Computed values

K2CaPbBr6 (Fm-3m) by DFT (LDA) (remark: doubtful: it includes the strain energy of another functional's geometry) → energy of formation -1.7 eV/atom
Sn₃ZnS₄ (R3̄m) by r²SCAN+SOC (remark: doubtful: it includes the strain energy of another functional's geometry) → energy of formation -0.4 eV/atom
InGaCuO₄ (R3m) by DFT (r2SCAN) → energy of formation -1.5 eV/atom
Zr₃PtS₆Se₂ (P3m1) by r²SCAN+D3(BJ) → energy of formation -1.5 eV/atom
PbSnSeTe (P6₃mc) by rev-vdW-DF2 → energy of formation -0.2 eV/atom
SiO₂ (I4₁/amd) by RPA@r²SCAN → energy of formation -2.9 eV/atom; vs experiment: SiO2 (P3121): formation enthalpy = -910.9 kJ/mol (298 K, Kubaschewski thermochemical tables)
La₂AgSb₂O (C2/m) by BLYP (remark: doubtful: it includes the strain energy of another functional's geometry) → energy of formation -1.5 eV/atom
Sr₂IrGe (R3m) by optB88-vdW → energy of formation -0.5 eV/atom
CaZn3Se3Te (R3m) by DFT (r2SCAN) → energy of formation -1.0 eV/atom
Sn₆CuTeSe (P6̄) by DFT (r2SCAN) → energy of formation 0.1 eV/atom
Y₂Ru₂Ga₃ (C2/m) by GAM → energy of formation -0.5 eV/atom
Fe₄Pt₃Mn (Pmmm) by r²SCAN+rVV10 (remark: doubtful: it includes the strain energy of another functional's geometry) → energy of formation -0.3 eV/atom
Hf₃Zr₂NbN₆ (P3m1) by rSCAN (remark: doubtful: it includes the strain energy of another functional's geometry) → energy of formation -1.8 eV/atom
VMo2Se6 (P-31m) by hybrid DFT (HSE06) (remark: doubtful: it includes the strain energy of another functional's geometry) → energy of formation -0.6 eV/atom
SnSeS (P4/mbm) by LAK (remark: doubtful: it includes the strain energy of another functional's geometry) → energy of formation -0.1 eV/atom
Cu₂HgGeSe₃Te (Aem2) by BEEF-vdW (remark: doubtful: it includes the strain energy of another functional's geometry) → energy of formation -0.2 eV/atom
Ge₂H₆Zn (P2₁/c) by r²SCAN+rVV10 → energy of formation 0.2 eV/atom
Ag₂CdSiSe₂Te₂ (Cm) by TM (remark: doubtful: it includes the strain energy of another functional's geometry) → energy of formation -0.1 eV/atom
beta-Ni₂P₂O₇ by MS0 (remark: doubtful: it includes the strain energy of another functional's geometry) → energy of formation -2.0 eV/atom
Y₃AsOS₂ (C2/m) by MS1 (remark: doubtful: it includes the strain energy of another functional's geometry) → energy of formation -2.3 eV/atom
CSe₂ (P3̄m1) by DFT (LDA) (remark: doubtful: it includes the strain energy of another functional's geometry) → energy of formation 1.3 eV/atom
SrMnTeO₆ (P312) by DFT (r2SCAN) → energy of formation -2.1 eV/atom
LiVSe₂ (R3m) by DFT (LDA) → energy of formation -1.0 eV/atom
HfGeO₄ (I4̄m2) by DFT-PBEsol → energy of formation -2.6 eV/atom